DFT results

According to DFT (PBE), ScMn6GaSn5 (space group P-6m2, #187) has a unit cell dimension a of 5.365 Å and a c lattice constant of 8.881 Å.
At the DFT-LDA level, Ba2BiSbS6 (space group Fm-3m, #225) shows a unit cell dimension a of 10.15 Å, a ρ_calc of 5.062 g/cm3 and a ⟨dNN⟩ of 2.708 Å.
At the DFT (PBE) level, Pt8In2As (space group P4/mmm, #123) shows a unit cell dimension a of 4.041 Å, a c lattice constant of 11.29 Å, a ρ_calc of 16.81 g/cm3 and a ⟨dNN⟩ of 2.716 Å. Experiment gives it a = 3.987, c = 11.113 Å (powder diffraction).
At the DFT (PBE) level, Lu2Fe4SnSi3 (space group Pma2, #28) shows a unit cell dimension a of 5.192 Å, a length of lattice vector b of 7.276 Å and a c lattice constant of 7.906 Å.
According to DFT (PBE), Hf5Al2C3 (space group R-3m, #166) (at 4 GPa) has a unit cell dimension a of 3.258 Å, a c lattice constant of 50.63 Å, a ρ_calc of 10.52 g/cm3, a ⟨dNN⟩ of 2.393 Å, a minimum distance from Hf to its nearest neighbors of 2.218 Å and a longest center-to-vertex distance in the Hf coordination polyhedron of 2.333 Å.
According to r²SCAN+D3(BJ), WMo2VS8 (space group Imm2) has a unit cell dimension a of 3.170 Å, a length of lattice vector b of 24.34 Å, a c lattice constant of 5.493 Å, a ρ_calc of 5.355 g/cm3, a ⟨dNN⟩ of 2.378 Å and a minimum distance from S to its nearest neighbors of 2.342 Å.
According to DFT (PBE), Ga4AlAsPSb3 (space group Cm) (+1.5% uniaxial strain along [001]) has a unit cell dimension a of 14.00 Å, a length of lattice vector b of 4.217 Å, a c lattice constant of 10.51 Å, a ρ_calc of 4.797 g/cm3, a ⟨dNN⟩ of 2.539 Å and a minimum distance from As to its nearest neighbors of 2.524 Å.
At the DFT (PBEsol) level, CsInO2 (space group P63/mmc) (at 8 GPa) shows a unit cell dimension a of 3.343 Å, a c lattice constant of 12.85 Å, a ρ_calc of 7.469 g/cm3, a ⟨dNN⟩ of 2.380 Å, a minimum distance from Cs to its nearest neighbors of 2.869 Å and a longest center-to-vertex distance in the Cs coordination polyhedron of 2.869 Å.
At the DFT-LDA level, klockmannite CuSe (-1.2% biaxial strain parallel to (0001)) shows a unit cell dimension a of 3.870 Å, a c lattice constant of 17.11 Å, a ρ_calc of 6.400 g/cm3, a ⟨dNN⟩ of 2.301 Å, a minimum distance from Se to its nearest neighbors of 2.234 Å and a longest center-to-vertex distance in the Se coordination polyhedron of 2.408 Å. In experiments on unstrained CuSe (P63/mmc), the density is 5.99 g/cm³ (298 K). In experiments on unstrained CuSe (klockmannite, P63/mmc), a = 3.938, c = 17.25 Å.
According to DFT (PBE), Hf2Ta3C5 (space group C2/m, #12) (-2% uniaxial deformation along [010]) has a unit cell dimension a of 10.17 Å, a length of lattice vector b of 4.459 Å, a c lattice constant of 7.191 Å, a ρ_calc of 13.80 g/cm3, a ⟨dNN⟩ of 2.230 Å and a minimum distance from Hf to its nearest neighbors of 2.230 Å.
At the DFT (PBEsol) level, La2ScIn9 (space group P-3m1) (+2% biaxial strain in the (0001) plane) shows a unit cell dimension a of 6.683 Å, a c lattice constant of 7.892 Å, a ρ_calc of 7.377 g/cm3, a ⟨dNN⟩ of 3.193 Å, a minimum distance from In to its nearest neighbors of 3.156 Å and a longest center-to-vertex distance in the In coordination polyhedron of 3.429 Å.
According to DFT (PBE), In2AlN3 (space group Cmc2_1, #36) (+2% biaxial strain parallel to (001)) has a unit cell dimension a of 3.469 Å, a length of lattice vector b of 18.26 Å, a c lattice constant of 5.437 Å, a ρ_calc of 5.758 g/cm3, a ⟨dNN⟩ of 2.059 Å and a minimum distance from Al to its nearest neighbors of 1.919 Å.